First-principles data

At the r²SCAN+D3(BJ) level, ZrSi3S8 (space group C2/m) shows a volume of 19.4 Å³/atom.
According to GGA-PBEsol, Co3 Fe1 Si2 (space group C2/m) (at 2.5 GPa) has a volume of 10.4 Å³/atom.
At the SevenNet-0 (machine-learned potential) level, Cu1 S4 Zn3 (space group P-43m) shows a volume of 19.8 Å³/atom.
According to r²SCAN, indium(I) bromide (InBr) (space group Cmcm) has a volume of 32.5 Å³/atom. Measurements on it find a volume of 32.67 Å³/atom (diffraction).
At the PET-OMat-S (machine-learned potential) level, Nb6MnIn (space group Pm-3) shows a volume of 17.7 Å³/atom.
According to r²SCAN, Hf1 Mn4 W1 (space group F-43m) has a volume of 12.9 Å³/atom.
According to SevenNet-l3i5 (machine-learned potential), Co2 Hf1 Si6 Ti1 Zr2 (space group Cm) (remark: doubtful: it relaxed to a cell whose proportions differ from the given one's by over 8%) has a volume of 15.9 Å³/atom.
According to PET-MAD-S 1.6 (machine-learned potential), Ba2Ag3Se2S2 (space group I4/mmm) has a volume of 25.4 Å³/atom.
At the GGA-PBEsol level, Cr1 N4 Ti1 W2 (space group P3m1) (P3m1 order with 4% unlike pairs) shows a volume of 9.4 Å³/atom.
According to GGA-PBEsol, As4 Co3 Ir1 Ti4 (space group P-43m) has a volume of 14.9 Å³/atom.
According to r²SCAN+rVV10, C₆H₇NO₃ (space group P2₁/m) has a volume of 8.9 Å³/atom. When it is measured, the volume is 9.54 Å³/atom (200 K, diffraction).
At the PET-OMAD-S (machine-learned potential) level, Au2 Ba2 Zn1 (space group C2/m) shows a volume of 29.2 Å³/atom.
According to MACE-MPA-0 (machine-learned potential), Na6HgSn2 (space group C2/m) (remark: doubtful: it relaxed to a cell whose proportions differ from the given one's by over 8%) has a volume of 29.8 Å³/atom.
At the GGA-PBEsol level, orthorhombic tin monosulfide (space group Pnma) (+1.6% biaxial strain in the (001) plane) (remark: doubtful: it relaxed to a cell whose proportions differ from the given one's by over 8%) shows a volume of 23.8 Å³/atom. Experiment gives unstrained SnS (Pnma) a volume of 24.19 Å³/atom (diffraction).
According to PET-OMAD-S (machine-learned potential), Hf3Pt4 (space group I4/mmm) has a volume of 17.6 Å³/atom.
At the GGA-PBEsol level, Co2 Ga4 Ni1 Y1 (space group R-3m) shows a volume of 14.6 Å³/atom.
According to GGA-PBEsol, As5 Bi3 Te6 (space group Pm) (-2% biaxial strain in the (001) plane) has a volume of 27.8 Å³/atom.
At the r²SCAN level, Cs2TiI6 (space group Fm-3m) shows a volume of 43.8 Å³/atom.
According to r²SCAN+rVV10, Nb1 Pt1 S6 Sn1 (space group R3) has a volume of 21.5 Å³/atom.
According to SCAN, Mg8SeTe7 (space group Pmm2) (+4.5% uniaxial strain along [010]) has a volume of 32.9 Å³/atom.
According to r²SCAN+D3(BJ), C₁₆H₁₁IO (space group P1) has a volume of 10.9 Å³/atom.
According to r²SCAN, Co3 Fe2 Ir1 Ti6 (space group I4mm) (-1.5% biaxial strain in the (110) plane) (remark: doubtful) has a volume of 13.4 Å³/atom.
According to GGA-PBEsol, In1 Pd2 (space group Pnma) has a volume of 16.2 Å³/atom.
At the r²SCAN level, B1 In1 P2 (space group P3m1) (+0.75% biaxial strain in the (0001) plane) shows a volume of 18.4 Å³/atom.